Within PET-OMat-S (machine-learned potential), Al1 Ga3 N3 Sb1 (Cm) (-2.4% (001) biaxial strain) is found to have a volume per atom of 15 Å3/atom.
Hf6Nb2CrIn3 (Cmmm) was studied in HSE06, where its volume per atom equals 20 Å3/atom.
Pb3 S3 Se2 Sn2 (R3m) (pressurized to 2 GPa) was studied in revPBE0+SOC, where its calculated E_g (direct) equals 0.891 eV.
Ge1 Pd1 Ti1 (P-62m) was studied in r2SCAN, where its volume per atom equals 16 Å3/atom. In the lab, it shows a volume of 15.52 Å³/atom (293 K, diffraction).
Within HSE06, Al1 Cd1 Ga1 S1 Se3 (P1) is found to have a maximum first-shell Cd–neighbour separation r_max of 2.658 Å.
Al1 Rh1 Ru1 Ti1 (F-43m) was studied in PET-OMAD-S (machine-learned potential), where its longitudinal acoustic velocity (polycrystalline average) equals 6.521 km s⁻¹, its transverse acoustic velocity v_T in polycrystalline form equals 3.708 km s⁻¹ and its Debye temperature Θ_D from the average sound velocity equals 513.8 K.
Al1 Cu1 Ir1 Pd1 (F-43m) was studied in PBEsol, where its C44 equals 124.1 GPa, its Drude plasma energy ħω_p averaged over directions equals 5.259 eV, its directionally averaged resistivity–mean free path product equals 12.45 10⁻¹⁶ Ω m², its Poisson's ratio (Voigt–Reuss–Hill average) equals 0.337, its longitudinal acoustic velocity (polycrystalline average) equals 5.137 km s⁻¹ and its transverse acoustic velocity v_T in polycrystalline form equals 2.546 km s⁻¹.
Cs2 F5 Mo1 O1 (I4mm) (-2.4% (001) biaxial strain) was studied in PET-OMat-S+D3(BJ) (machine-learned potential), where its elastic strain energy equals 1.591 meV atom⁻¹ and its average in-plane stress (σ_xx + σ_yy)/2 (tensile > 0) equals -0.501 GPa.
As4 Cs1 Mg3 Rb1 Si1 (P2) was studied in r2SCAN, where its lowest zone-centre optic mode frequency (negative when imaginary) equals 42.10 1/cm, its average high-frequency dielectric constant equals 6.260 and its long-wavelength index of refraction (isotropic average) equals 2.502.
In2Al3As2Sb3 (R3m) (-3% biaxial strain in the (0001) plane) was studied in GW (G0W0 from r2SCAN), where its calculated E_g (direct) equals 1.240 eV.
Ge1 Si7 (P-4m2) (+4.5% (001) biaxial strain) was studied in Tersoff (force field), where its elastic strain energy equals 34.31 meV atom⁻¹ and its average in-plane stress (σ_xx + σ_yy)/2 (tensile > 0) equals 5.802 GPa.
Within PBEsol, C4 Cr1 Hf1 Si2 (P3m1) (remark: without LO-TO splitting) is found to have a top zone-centre optical mode of 769 1/cm.
Al1 Ca3 Ga2 Nb1 O14 Si2 (C2) was studied in PBEsol, where its static ε_r equals 26.
Co1 In1 Pt2 (P4/mmm) (at the lattice parameters of Pt2AuIn) was studied in MS1, where its DOS within ~0.2 eV of E_F equals 0.446 states/eV per atom, its mean Fermi velocity ⟨v_F⟩ equals 4.049 10⁵ m/s, its DOS spin polarization near E_F equals -42.23 % and its maximum site-projected spin moment equals 1.949 Bohr magnetons.
Within r2SCAN, B2 Mg1 S3 Se1 (Cm) (+0.75% (100) biaxial strain) is found to have an elastic strain energy of 0.758 meV atom⁻¹ and an average in-plane stress (σ_xx + σ_yy)/2 (tensile > 0) of 0.883 GPa.
Within PBEsol, WGeSi (C2/c) is found to have a volume per atom of 14 Å3/atom.
Within PBEsol, Ga2Al2S2TeSe3 (P1) is found to have a formation energy per atom of -0.7 eV/atom.
BS (P-3m1) was studied in r2SCAN+D3(BJ) (remark: doubtful: two programs disagree under rev-vdW-DF2), where its κ_L,c(300 K) equals 6.438 W/m·K.
PtSSe (C2/m) (+2.4% biaxial strain in the (100) plane, other dimensions held) was studied in PET-OMat-S+D3(BJ) (machine-learned potential) (remark: without LO-TO splitting), where its top zone-centre optical mode equals 316 1/cm.
Within PBEsol, Ca1 Cd1 Se2 (R-3m) is found to have a lowest zone-centre optic mode frequency (negative when imaginary) of 88.55 1/cm, an average high-frequency dielectric constant of 7.698 and a long-wavelength index of refraction (isotropic average) of 2.775.
Within MS2, Ag1 Mg4 Zn1 (Cmmm) (remark: doubtful: it includes the strain energy of another functional's geometry) is found to have a ΔE_mix vs. P-62m AgZn5 and P-62m AgMg5 of -17.69 meV atom⁻¹.
Within r2SCAN, Au1 Cs2 H5 (I4mm) is found to have a harmonic mean of the directional hole effective masses of 1.496 m_0.
Within optB88-vdW, Bi1 Mg1 Na1 O4 (I-4) (pressurized to 20 GPa) is found to have a lowest zone-centre optic mode frequency (negative when imaginary) of 59.75 1/cm.
Within vdW-DF-cx, Au1 Ca1 F5 (P-1) (-1% (001) biaxial strain) is found to have a calculated E_g (direct) of 2.542 eV.